DFT results

Formula & Space group & Case & experiment & Theory & Atomic volume [Å^3/atom] \\
\hline
cubic SiO2 & P2_13 & - & volume 15.29 Å³/atom (diffraction) & non-SCC DFTB (tight binding) & 14.1 \\
VMoN2 & P-3m1 & +2% uniaxial strain along [0001] & - & GGA-PBEsol & 9.2 \\
RbBrF6 & R-3 & - & - & GGA-PBEsol & 16.3 \\
MoPI & P-6m2 & - & - & rev-vdW-DF2 & 24.4 \\
tetragonal HfZrSi2O8 & I-4m2 & +1% biaxial strain in the (110) plane & - & GGA-PBE & 11.2 \\
rhombohedral MgScAlO4 & R3m & - & - & PET-OMAD-S (machine-learned potential) & 10.8 \\
LiCu & Pm-3m & - & - & LAK & 13.0 \\
MnFe2Ni & P4/mmm & +1% uniaxial strain along [001] & - & CHGNet 0.3.0 (machine-learned potential) & 10.6 \\
tetragonal Pt2RhCu9 & P4/mmm & - & - & PW91 & 12.8 \\
rhombohedral ScTi2FeO6 & R3 & - & - & MACE-MPA-0 (machine-learned potential) & 11.1 \\
trigonal Zn8S5Se3 & P3m1 & - & - & GGA-PBEsol & 20.4 \\
β-Si3N4 & P63/m & started as P63 & volume 10.39 Å³/atom (200 K, diffraction) & SevenNet-0 (machine-learned potential) & 10.6 \\
CsCl-type CsI & Pm-3m & - & volume 47.62 Å³/atom (diffraction) & GGA-PBE & 47.6 \\
tetragonal SrTiO3 & P4mm & - & SrTiO3 (Pm-3m): volume 11.91 Å³/atom (diffraction) & GGA-PBEsol & 11.9 \\
hcp Ru & P63/mmc & - & volume 13.55 Å³/atom (diffraction) & r²SCAN & 13.5 \\
GaAl3Sb4 & P-4m2 & at 2 GPa & - & PET-MAD-S 1.6 (machine-learned potential) & 28.3 \\